DFT results

According to r2SCAN, Cs₂ZrCl₄Br₂ (C2/m, #12) (remark: doubtful) has a hole mass (harmonic mean over directions) of 2.929 m_e.
According to PBEsol+D3(BJ), ordered ZnSe₀.₂Te₀.₈ (Imm2, #44) has a mean electron mass of 0.09 electron masses.
According to B3PW91, CuCrO₂ (Cmcm, #63) (+3% [100] uniaxial strain, lateral dimensions fixed) has a largest spin moment on one atom of 2.841 μB. When CuCrO2 (R-3m) is measured, the ordered moment is 2.8 μB (for Cr, give or take 0.2, the largest moment of an elliptical helix, at 5 K, by neutron diffraction, on a single crystal).
According to PBEsol, ordered CdS₀.₅Se₀.₅ (I4₁/amd, #141) (+1.5% biaxial (001) strain at constant perpendicular cell length) has a density of states within about 0.2 eV of the Fermi level of 0.241 states/eV per atom, an energy relative to the unstrained cell of 5.014 meV/atom and a mean in-plane stress, positive in tension of 2.433 GPa.
At the HSE03 level, Ag₅In (R32, #155) shows a volume of 18.3 Å³ per atom.
According to r2SCAN, TaIrCu₄ (F4̄3m, #216) has a density of 13.83 g/cm³, a mean distance to the nearest neighbour of 2.502 Å, a lattice constant a of 6.703 Å and a mean distance from the Ir site to its 16 nearest neighbours of 2.809 Å.
At the PET-MAD-S 1.6 (machine-learned potential) level, ScPdPtSn (F4̄3m, #216) shows a lowest optical phonon at the zone centre (negative if imaginary) of 24.70 cm⁻¹.
According to HSE06, ordered Ba₀.₈Ca₀.₂Se (R3̄m, #166) (strained +2.25% in shear between [0001] and [11̄00]) has a calculated smallest direct gap of 3.013 eV.
According to SCAN, TaNbMoP₃ (Cm, #8) has a calculated band gap of 0.00 eV.
At the PBEsol level, Sn3Ge2Si3 (P3m1) (remark: without LO-TO splitting) shows a top optical phonon of 363 cm⁻¹.
At the HSE06 level, La₃Y₃Li₃Mg₂Al (Imm2, #44) shows a calculated band gap of 0.00 eV.
According to r2SCAN, NbO (Pm3̄m, #221) (uniaxial strain ∥ [111]: +1%) has a lattice constant a of 4.224 Å, a density of 7.200 g/cm³, a mean distance to the nearest neighbour of 2.112 Å, a shortest distance from Nb to its first shell of neighbours of 2.112 Å, a longest distance from Nb to its first shell of neighbours of 2.112 Å and a mean transverse strain of -0.296 %. Experimentally, unstrained NbO (Pm-3m) has a = 4.211 Å (X-ray diffraction). Experimentally, unstrained NbO (cubic, Pm-3m) has a density of 7.3 g/cm³ (theoretical density).